{"compound": "In2 Sn2 Sr3", "space_group": "Immm", "method": "PET-MAD-S 1.6 (machine-learned potential)", "G_Hill [GPa]": 22.27, "Hill-averaged Young's modulus [GPa]": 55.07, "Poisson's ratio from the Hill-averaged bulk and shear moduli": 0.236, "polycrystalline longitudinal sound velocity [km/s]": 3.557, "polycrystalline transverse sound velocity [km/s]": 2.090, "ΘD (elastic) [K]": 213.0}
{"compound": "Co1 Fe1 Mn2", "space_group": "I-4m2", "method": "MEAM (force field)", "G_Hill [GPa]": 52.96, "Hill-averaged Young's modulus [GPa]": 143.8, "second-order elastic constant C11 [GPa]": 207.2, "second-order elastic constant C12 [GPa]": 146.5, "second-order elastic constant C13 [GPa]": 147.1, "second-order elastic constant C33 [GPa]": 217.5}
{"compound": "Cr1 Mo4 W4", "space_group": "Fmmm", "method": "PET-OMat-S (machine-learned potential)", "G_Hill [GPa]": 123.4, "Hill-averaged Young's modulus [GPa]": 320.4, "Poisson's ratio from the Hill-averaged bulk and shear moduli": 0.298, "polycrystalline longitudinal sound velocity [km/s]": 5.557, "polycrystalline transverse sound velocity [km/s]": 2.981, "ΘD (elastic) [K]": 397.0}
{"compound": "Cs1 Rb1 Se4 Y2", "space_group": "P-6m2", "method": "SevenNet-0 (machine-learned potential)", "G_Hill [GPa]": 16.35, "Hill-averaged Young's modulus [GPa]": 42.14, "second-order elastic constant C11 [GPa]": 55.46, "second-order elastic constant C12 [GPa]": 22.88, "second-order elastic constant C13 [GPa]": 21.40, "second-order elastic constant C33 [GPa]": 56.38}
{"compound": "Ni1 Sc3 Zn2", "space_group": "P2/m", "method": "MACE-MPA-0 (machine-learned potential)", "G_Hill [GPa]": 43.56, "Hill-averaged Young's modulus [GPa]": 109.8, "Poisson's ratio from the Hill-averaged bulk and shear moduli": 0.260, "polycrystalline longitudinal sound velocity [km/s]": 5.146, "polycrystalline transverse sound velocity [km/s]": 2.929, "ΘD (elastic) [K]": 372.1}
{"compound": "Ag5Cu4", "space_group": "R3", "method": "PET-MAD-S 1.6 (machine-learned potential)", "G_Hill [GPa]": 40.12, "Hill-averaged Young's modulus [GPa]": 107.1, "second-order elastic constant C11 [GPa]": 173.9, "second-order elastic constant C12 [GPa]": 82.62, "second-order elastic constant C13 [GPa]": 69.84, "second-order elastic constant C33 [GPa]": 177.9}
{"compound": "Ca1 O6 Ru1 Sr2", "space_group": "Fm-3m", "method": "SevenNet-0 (machine-learned potential)", "remark": "not the ground state", "G_Hill [GPa]": 18.45, "Hill-averaged Young's modulus [GPa]": 52.52, "second-order elastic constant C11 [GPa]": 210.5, "second-order elastic constant C12 [GPa]": 66.68, "second-order elastic constant C44 [GPa]": 3.68, "Γ-point frequency of the computational cell's topmost phonon branch [cm-1]": 754.0}
{"compound": "Co2 La2 Mg1", "space_group": "P4/mbm", "method": "PET-OMat-S (machine-learned potential)", "G_Hill [GPa]": 23.39, "Hill-averaged Young's modulus [GPa]": 60.58, "second-order elastic constant C11 [GPa]": 65.51, "second-order elastic constant C12 [GPa]": 40.17, "second-order elastic constant C13 [GPa]": 35.88, "second-order elastic constant C33 [GPa]": 92.28}
{"compound": "Co3 Ni5", "space_group": "Cmmm", "method": "PET-OMat-S (machine-learned potential)", "G_Hill [GPa]": 95.83, "Hill-averaged Young's modulus [GPa]": 246.2, "Poisson's ratio from the Hill-averaged bulk and shear moduli": 0.284, "polycrystalline longitudinal sound velocity [km/s]": 5.932, "polycrystalline transverse sound velocity [km/s]": 3.256, "ΘD (elastic) [K]": 488.9}
{"compound": "Ag2 Ga1 Si1 Sr1", "space_group": "I4mm", "method": "PET-OMat-S (machine-learned potential)", "G_Hill [GPa]": 26.93, "Hill-averaged Young's modulus [GPa]": 70.07, "second-order elastic constant C11 [GPa]": 105.0, "second-order elastic constant C12 [GPa]": 18.87, "second-order elastic constant C13 [GPa]": 48.17, "second-order elastic constant C33 [GPa]": 89.31}
{"compound": "Sr2ZnSb2", "space_group": "Cmc21", "method": "GGA-PBEsol", "G_Hill [GPa]": 20.61, "Hill-averaged Young's modulus [GPa]": 52.11, "Poisson's ratio from the Hill-averaged bulk and shear moduli": 0.264, "polycrystalline longitudinal sound velocity [km/s]": 3.530, "polycrystalline transverse sound velocity [km/s]": 1.999, "ΘD (elastic) [K]": 210.3, "expt.": "Sr2ZnSb2 (P63/mmc): longitudinal speed of sound = 3.767 km/s (polycrystal, 295 K, ultrasonic pulse), transverse speed of sound = 2.174 km/s (polycrystal, 295 K, ultrasonic pulse), Debye temperature = 227 K (polycrystal, from elastic constants, from room-temperature ultrasonic sound velocities)"}
{"compound": "C7 Hf2 Nb1 Ta4", "space_group": "I4mm", "method": "PET-MAD-S 1.6 (machine-learned potential)", "G_Hill [GPa]": 154.1, "Hill-averaged Young's modulus [GPa]": 382.4, "second-order elastic constant C11 [GPa]": 448.9, "second-order elastic constant C12 [GPa]": 218.8, "second-order elastic constant C13 [GPa]": 71.38, "second-order elastic constant C33 [GPa]": 589.4}